Calculated properties

* CuPtW6 (space group P4/mmm, no. 123): mTASK calculated VBM–CBM gap 0.00 eV
* Sc4N (space group Cmce): SevenNet-0 (machine-learned potential) (remark: doubtful: it relaxed to a cell whose proportions differ from the given one's by over 8%) volume 19.4 Å3/atom
* PtCu2Ti (space group P4/mmm, no. 123), at the lattice parameters of TiRu2Pt: r2SCAN-L net magnetization 0.27 μB/atom
* PbCdLi2O4 (space group P2/m, no. 10): MACE-MPA-0 (machine-learned potential) lowest q = 0 optical phonon frequency ν_opt (minus sign if imaginary) -108.7 cm-1
* Ni2AgPt4 (space group Imm2): EAM (force field) Hill shear modulus 61.04 GPa, Young's modulus E in the Hill approximation 167.6 GPa, Voigt-Reuss-Hill Poisson ratio ν_VRH 0.373, polycrystalline P-wave velocity 4.190 km s⁻¹, S-wave velocity of the polycrystalline material 1.885 km s⁻¹, Debye temperature from elastic constants 263.4 K
* γ′-Co3Al, parallel spins: vdW-DF2 net magnetization 0.95 μB/atom
* HfSiC2 (space group P-4m2, no. 115): DFT (r2SCAN) volume 13.1 Å3/atom
* Ti2HfInN4 (space group P2/m, no. 10): DFT (r2SCAN) shortest N–neighbor distance in the first coordination shell 2.170 Å, maximum distance from N to its first-shell neighbors 2.270 Å
* BN (space group R3m, no. 160): hybrid DFT (HSE06) calculated VBM–CBM gap 6.58 eV [observed: BN (hexagonal, P63/mmc): band gap = 6.0 eV (direct)]
* Zr4SiN5 (space group R-3m, no. 166), 6 GPa: optPBE-vdW near-Fermi-level density of states (DOS, window half-width ≈ 0.2 eV) 0.355 states/eV per atom
* Cu2Y2Ge (space group Cmmm, no. 65): SevenNet-0 (machine-learned potential) (remark: without LO-TO splitting) highest-frequency Γ mode without LO–TO splitting 195 cm-1
* Ga4As3N (space group Pm-3m, no. 221): GFN1-xTB (tight binding) volume 17.4 Å3/atom
* A15 PtV3, +2% (001) biaxial strain: PET-OMat-S (machine-learned potential) total energy per atom referenced to zero strain 14.02 meV per atom, average of the two in-plane principal stresses (tension taken as positive) 7.930 GPa
* In2ScKBr6 (space group R3, no. 146), 1.5 GPa: GW (G0W0 from PBEsol) calculated Eg (direct) 4.554 eV
* AuAgCo4Zr6 (space group I4/mmm, no. 139), +1% [001] uniaxial strain: DFT (r2SCAN) (remark: doubtful) maximum distance from Zr to its first-shell neighbors 3.170 Å
* In5Ga3Te4Se4 (space group P3m1): MACE-MPA-0+D3(BJ) (machine-learned potential) Hill shear modulus 12.80 GPa, Young's modulus E in the Hill approximation 32.78 GPa, elastic stiffness c11 56.23 GPa, elastic stiffness c12 19.61 GPa, elastic stiffness c13 11.58 GPa, elastic stiffness c33 34.74 GPa
* CdK2Ge (space group Cmcm, no. 63): hybrid DFT (HSE06) calculated VBM–CBM gap 0.43 eV
* IrPdGe (space group P4/nmm), +1% biaxial strain in the (100) plane: PET-OMAD-S (machine-learned potential) total energy per atom referenced to zero strain 2.222 meV per atom, average of the two in-plane principal stresses (tension taken as positive) 2.232 GPa
* TiNaK2OF5 (space group I4mm, no. 107): hybrid DFT (HSE06) calculated Eg (direct) 6.214 eV
* In2O2Te (space group I4/mmm, no. 139): SevenNet-0 (machine-learned potential) (remark: doubtful: the cell is unstable against strain in DFT) elastic stiffness c11 123.0 GPa, elastic stiffness c12 102.9 GPa, elastic stiffness c13 37.00 GPa, elastic stiffness c33 78.48 GPa, elastic stiffness c44 -21.98 GPa
* Ga4PAsSb2 (space group Amm2, no. 38), 1 GPa: DFT (r2SCAN) bulk modulus B 69 GPa
* ScB3N4 (space group P-43m, no. 215): r2SCAN0 calculated VBM–CBM gap 5.22 eV
* SnPb3S4 (space group Pmm2, no. 25), -1.2% [010] uniaxial strain: rev-vdW-DF2 a-axis length 4.135 Å, b lattice parameter 8.427 Å, c-axis length 5.966 Å, ρ 6.938 g/cc, average nearest-neighbor distance ⟨dNN⟩ 2.880 Å, shortest Sn–neighbor distance in the first coordination shell 2.731 Å
* Al3PtRu2 (space group Cmmm, no. 65): DFT (r2SCAN) (remark: doubtful: the average over energy may be far from the value at the Fermi level itself, and can even change the other way) near-Fermi-level density of states (DOS, window half-width ≈ 0.2 eV) 0.227 states/eV per atom
* NiCoTi2Ge2 (space group Pmc21, no. 26): r2SCAN+rVV10 volume 13.5 Å3/atom
* Hg2PbZn3S6 (space group P1, no. 1): DFT (r2SCAN) (remark: doubtful) directionally averaged hole effective mass (harmonic mean) 1.249 mₑ
* Zr2HfS2Te3Se (space group P1, no. 1), ordering with Cm symmetry, 44% of pairs unlike: rVV10 volume 28.2 Å3/atom
* CoCd (space group P6/mmm), spins parallel: PBEsol+SOC net magnetization 0.64 μB/atom
* VPt4Se8Te2 (space group P3m1): optB88-vdW (remark: doubtful: it includes the strain energy of another functional's geometry) ΔEf -0.32 eV atom⁻¹
* MoMn2N (space group R3m, no. 160), +2% (11-20) biaxial strain: PBEsol+DMFT max. long-lived d moment (PM state) 1.421 Bohr magnetons, maximum instantaneous local moment of a d shell 2.457 Bohr magnetons, mass enhancement m*/m 2.340
* CH3Cl3Sn (space group Pnma, no. 62), 4 GPa: r2SCAN+D3(BJ) a-axis length 5.979 Å, b lattice parameter 8.713 Å, c-axis length 9.515 Å, ρ 3.217 g/cc, average nearest-neighbor distance ⟨dNN⟩ 1.682 Å, shortest C–neighbor distance in the first coordination shell 1.081 Å [observed: CH3Cl3Sn (Pnma): a = 6.411, b = 9.564, c = 10.637 Å (293 K, diffraction, on the paper's own axes)]
* RbKO6 (space group C2/m): MACE-MPA-0 (machine-learned potential) (remark: doubtful: it relaxed to a cell whose proportions differ from the given one's by over 8%; without LO-TO splitting) highest-frequency Γ mode without LO–TO splitting 1259 cm-1